Computed values

formula	symmetry	theory	heat of formation [eV per atom]	observed
gallium vanadate	No. 13	r2SCAN	-2.3	-
Hf2NiAl3	No. 166	r2SCAN	-0.6	-
DyFe6Ga6	Immm	r2SCAN	-0.3	-
rock-salt lanthanum antimonide	No. 225	r2SCAN	-1.5	formation enthalpy = -261.1 kJ/mol, or -1.353 eV/atom (300 K, direct-reaction isoperibol calorimetry)
TaCo2B2	No. 12	r2SCAN	-0.4	-
Co3Si	No. 194	r2SCAN	-0.1	-
MgMnF5	No. 15	r2SCAN+U	-3.1	-
BiMn2SbO6	No. 62	r2SCAN+U	-1.6	-
Li2MnSiS4	No. 82	HSE06	-1.2	-
Rb2KZn2F7	No. 139	r2SCAN	-2.8	-
Ag2CdSnSe3S	Cm	r2SCAN+rVV10	-0.4	-
NaHgAsO4	No. 63	r2SCAN	-1.3	-
Ti6Ga2C	No. 123	r2SCAN	-0.5	-
monazite-type calcium selenate	-	r2SCAN	-1.8	CaSeO4 (phase not stated): formation enthalpy = -265.25 kcal/mol (298 K)
SrPd3Zn2	No. 191	r2SCAN	-0.7	-
LiNi4Sb12	No. 204	r2SCAN	-0.1	-
Sr2PdO3	No. 71	r2SCAN+rVV10	-2.3	-
SrPd	No. 63	r2SCAN+rVV10	-0.6	-
HfTi3C2	P-3m1	r2SCAN	-0.7	-
Ca2Sc2FeAl3	No. 123	r2SCAN	-0.1	-
ScAuGe	No. 186	r2SCAN	-0.8	-
CaSb4Te7	No. 164	r2SCAN+rVV10	-0.4	-
KSrCeSbO6	No. 216	r2SCAN	-2.6	-
Cu3ZnV4O14	No. 1	r2SCAN+U	-1.9	-
YCu4Al2	No. 65	r2SCAN	-0.3	-
Nb2TcOs	No. 225	r2SCAN	-0.3	-
Rb2SiS3	C2/m	r2SCAN	-1.3	-
ZnSeO4	I-4	r2SCAN	-1.0	ZnSeO4 (phase not stated): formation enthalpy = -674 kJ/mol
NbW4	No. 12	r2SCAN+rVV10	0.0	-
KV3Se3	P21/m	r2SCAN	-1.0	-
MgCoO2	No. 123	r2SCAN+U	-2.1	-
Ca2Sn3O8	No. 12	r2SCAN	-2.3	-